crystal, space group, system, theory, remark, result, observed
FeCo2, P-3m1, -, PBEsol, doubtful, density of electronic states g(E) within roughly 0.2 eV on either side of the Fermi level 0.997 states/eV per atom; degree of spin polarisation around E_F -56.87 %, -
HfMoC2, "P-3m1, trigonal", "Zr incorporated on the Hf sublattice (Zr_Hf), on 1 of 9 sublattice sites", PBE, -, density of electronic states g(E) within roughly 0.4 eV on either side of the Fermi level 0.417 states/eV per atom, -
AlCu, P-6m2, "(11-20) surface, 4.1 Å film", vdW-DF-cx, -, density of electronic states g(E) within roughly 0.2 eV on either side of the Fermi level 0.432 states/eV per atom, -
beta-W, -, "(001)-oriented surface, film thickness 8.2 Å", PBE, -, density of electronic states g(E) within roughly 0.2 eV on either side of the Fermi level 0.810 states/eV per atom, -
zinc-blende GaP, -, "(110)-oriented surface, film thickness 3.9 Å", PBE, -, E_surf 0.57 J m⁻², "surface energy 1.9 J/m² (zinc-blende, (110) face)"
YInB2N4, "Cm, monoclinic", "(010)-oriented surface, film thickness 4.3 Å", HSE06@PBE, -, calculated electronic band gap 1.70 eV, -
ordered Ga0.5Al0.5As0.875Sb0.125, "Pm, monoclinic", -, PBEsol, -, lattice parameter a 7.023 Å; cell length b 4.053 Å; unit-cell parameter c 13.41 Å, -
GeO2, "P6_3/mmc, hexagonal", -, SevenNet-0 (machine-learned potential), -, volume 21.3 Å^3/atom, GeO2 (P42/mnm): volume 9.20 Å³/atom (diffraction)
8H-SiC, -, "N incorporated on the C sublattice (N_C) (site 1 of 4), 4.17% N doping", PBE, -, lattice parameter a 3.091 Å; unit-cell parameter c 20.20 Å; mean dopant–neighbour distance over the 4 closest atoms 1.920 Å; change in average atomic volume -0.468 %, -
ordered Sn0.5Ge0.5N, "Ima2, orthorhombic", "(010)-oriented surface, film thickness 7.8 Å", HSE06, -, calculated smallest direct gap 2.555 eV, -
1H-CaAlSi, "P-6m2, hexagonal", -, MACE-MPA-0 (machine-learned potential), -, ΔH_f -0.40 eV per atom, -
PtNiCuAl2, "P3m1, trigonal", "(11-20)-oriented surface, film thickness 6.1 Å", PBEsol, -, density of electronic states g(E) within roughly 0.2 eV on either side of the Fermi level 0.454 states/eV per atom, -
bct Sn, "I4/mmm, tetragonal", -, PET-OMAD-S (machine-learned potential), -, second-order elastic constant C44 18.79 GPa; Poisson's ratio ν_H in the Hill approximation 0.428; longitudinal wave velocity of the polycrystalline aggregate 2.901 km s⁻¹; shear sound speed (polycrystalline) 1.028 km s⁻¹; Debye temperature from elastic wave velocities 117.0 K, "Sn (I41/amd): Poisson's ratio 0.34 (298 K), longitudinal speed of sound 3300 m/s, or 3.3 km/s (293 K), transverse speed of sound 1.7 km/s (isotropic); Sn (phase not stated): Debye temperature 195 K (0 K, calorimetric, low-temperature limit)"
PbAs2O6, "P-31m, trigonal", -, PBE, -, bulk modulus B 110 GPa, -
In5AlAs6, "Cm, monoclinic", "Sn incorporated on the As sublattice (Sn_As) (site 3 of 6), 8.33% Sn doping", PBE, -, lattice parameter a 22.66 Å; cell length b 4.369 Å; unit-cell parameter c 7.485 Å; mean dopant–neighbour distance over the 4 closest atoms 2.765 Å; change in average atomic volume 2.261 %, -
Na2ThF6, P-62m, "(10-10) surface, 5.2 Å film", PBEsol, -, ionisation energy 7.57 eV, -